When a 2D sheet of AlGa3Se2S2 is calculated with DFT-PBEsol (remark: doubtful: it includes the strain energy of another functional's geometry), the alloy formation energy referenced to the corresponding Al2SeS and Ga2SeS sheets is 6.230 meV/atom. We ran DFT-PBE on PtAu in P4/mmm, no. 123 (remark: doubtful) and found that its density of states within about 0.4 eV of the Fermi energy is 0.791 states/eV per atom. When neutral V_Zn (next to 4 S) in ordered ZnS0.5Se0.5 in R3m, no. 160 (calculated in a cell of 32 atoms) is calculated with DFT-PBEsol (remark: doubtful: the moment doesn't fit the electron count, so bands are partly filled on this k-mesh), the calculated width of the largest electronic gap close to EF is 1.592 eV and the calculated energy gap between occupied and unoccupied states is 0.000 eV. When a (11-20)-oriented NiFe surface in P-6m2, no. 187 (thickness t = 7.4 Å) is calculated with DFT-PBEsol, the density of states within about 0.2 eV of the Fermi energy is 1.064 states/eV per atom and the max. atomic spin moment ms is 2.945 Bohr magnetons. When Sb_Te in rock-salt PbTe (1 in every 16 substituted) is calculated with DFT-PBEsol (remark: doubtful: it includes the strain energy of another functional's geometry), the substitution energy E_sub is 1.31 eV. When BiSeI in Pnma, no. 62 is calculated with DFT-PBEsol, the calculated band gap is 1.41 eV. Experimentally, it has a band gap of 1.29 eV (powder, diffuse reflectance). We ran optB88-vdW on a (010)-oriented orthorhombic PdGe surface (thickness t = 5.3 Å) and found that its density of states within about 0.4 eV of the Fermi energy is 0.432 states/eV per atom. When neutral Ta_Hf in HfTa2C3 in P-3m1, no. 164 (calculated in a cell of 48 atoms) is calculated with DFT (LDA), the density of states within about 0.4 eV of the Fermi energy is 0.269 states/eV per atom. When In_Sn in Nb6SnPb in Pm-3, no. 200 (1 in every 4 substituted) is calculated with PET-MAD-S 1.6 (machine-learned potential), the substitution energy E_sub is 0.61 eV. We ran DFT-PBE on a (11-20)-oriented Y2Ni2SiTe surface in R3m, no. 160 (thickness t = 4.3 Å) (remark: doubtful: the gap is so narrow that the bands may be crossed or inverted) and found that its calculated minimum direct energy gap is 0.094 eV. We ran DFT (r2SCAN) on neutral Ge_Si (site 4 of 5) in ordered Ge0.5Si2.5N4 in Pm, no. 6 (calculated in a cell of 28 atoms) and found that its mean outward relaxation of the nearest neighbours around the defect is 0.078 Å and its max. displacement of host atoms is 0.086 Å. We ran DFT (r2SCAN) on As_Si in ordered RuGe0.5Si0.5 in P4/mmm, no. 123 (x_As = 12.5%) and found that its density of states within about 0.4 eV of the Fermi energy is 0.198 states/eV per atom. We ran PBE0@PBE on a 2D sheet of Mg2H2O3 in P-3m1, no. 164 (3 layers thick) and found that its IP is 5.53 eV. We ran PBE+D3(BJ) on a (11-20)-oriented CuPt-ordered In0.5Ga0.5As surface in R3m, no. 160 (thickness t = 8.3 Å) and found that its IP is 4.94 eV. We ran DFT (LDA) on a (11-20)-oriented Ge4Si3C surface in R3m, no. 160 (thickness t = 9.4 Å) and found that its vacuum work function is 4.65 eV. We ran HSE06@PBE on a sheet of AgP2BiSe6 in R-3 (1 layer) and found that its calculated band gap is 2.53 eV. In the lab, bulk AgP2BiSe6 (R-3) shows a band gap of 1.44 eV (single crystal, optical transmission). When a neutral Li vacancy in LiPdGa2 in Fm-3m (32-atom cell, from the pure elements) is calculated with DFT-PBEsol, the energy of formation is 0.61 eV. When neutral Se_S in ordered GaSe0.5S0.5 in P-6m2, no. 187 (calculated in a cell of 72 atoms) is calculated with PBE+D3(BJ), the mean outward relaxation of the nearest neighbours around the defect is 0.040 Å and the max. displacement of host atoms is 0.041 Å. We ran SevenNet-0 (machine-learned potential) on a 2D sheet of FeSe in P4/nmm, no. 129 (1 layer thick) (remark: doubtful: it includes the strain energy of another functional's geometry) and found that its enthalpy of formation is -0.29 eV atom⁻¹. When B6N3AsP2 in P31m, no. 157 is calculated with DFT-PBE (remark: doubtful), the average electron effective mass is 0.49 mₑ. When neutral V_Si (4-fold site) in OsSi in R3, no. 146 (+1% biaxial (111) strain, 32-atom supercell, Si-rich conditions) is calculated with DFT-PBE (remark: doubtful: it includes the strain energy of another functional's geometry), the energy of formation is 2.37 eV. When MoRu3 in P6_3/mmc, no. 194 is calculated with DFT-PBEsol, the unit cell dimension a is 5.435 Å, the lattice constant c is 4.309 Å, the crystal density is 12.03 g cm⁻³, the ⟨dNN⟩ is 2.665 Å and the shortest interatomic distance d_min is 2.664 Å. When a (001)-oriented scheelite-type ZrGeO4 surface (thickness t = 7.9 Å) is calculated with hybrid DFT (HSE06), the electron affinity (EA) is 3.07 eV. We ran DFT-PBE on TaWSi4 in C2/m, no. 12 and found that its shortest interatomic distance d_min is 2.641 Å. When the (110) surface of Fe2PtPd in Pmmm (8.7 Å film) is calculated with DFT (LDA) (remark: doubtful: it includes the strain energy of another functional's geometry), the γ_surf is 2.46 J/m². When a (11-20)-oriented InGaAsSb surface in R3m, no. 160 (thickness t = 8.8 Å) is calculated with MACE-MPA-0 (machine-learned potential), the γ_surf is 0.43 J/m². When the (100) surface of TaPtSi2 in Pmn21 (3.5 Å film) is calculated with DFT-PBE, the vacuum work function is 4.44 eV. We ran DFT-PBEsol on Mo4GaSe8 in F-43m (remark: doubtful) and found that its density of states within about 0.4 eV of the Fermi energy is 0.378 states/eV per atom and its spin polarisation near the Fermi level is -20.09 %. When a (100)-oriented ordered Sc0.6Al0.4N surface in C2/m, no. 12 (thickness t = 13.2 Å) is calculated with DFT-PBEsol, the electron affinity (EA) is 3.17 eV. We ran PET-OMat-S (machine-learned potential) on Zr2SnPtS8 in C2/m, no. 12 (remark: doubtful: it includes the strain energy of another functional's geometry) and found that its mixing enthalpy with respect to P2/m ZrPtS4 and P2/m ZrSnS4 is 0.780 meV/atom. We ran BLYP on RuRhAl2 in P4/mmm, no. 123 and found that its density of states within about 0.2 eV of the Fermi energy is 0.376 states/eV per atom and its avg. Fermi velocity vF is 5.820 10⁵ m/s. We ran PET-OMat-S (machine-learned potential) on La substituting for Sr in Sr2HfZrO6 in I4/m (1 in 8) and found that its substitution energy E_sub is -0.65 eV.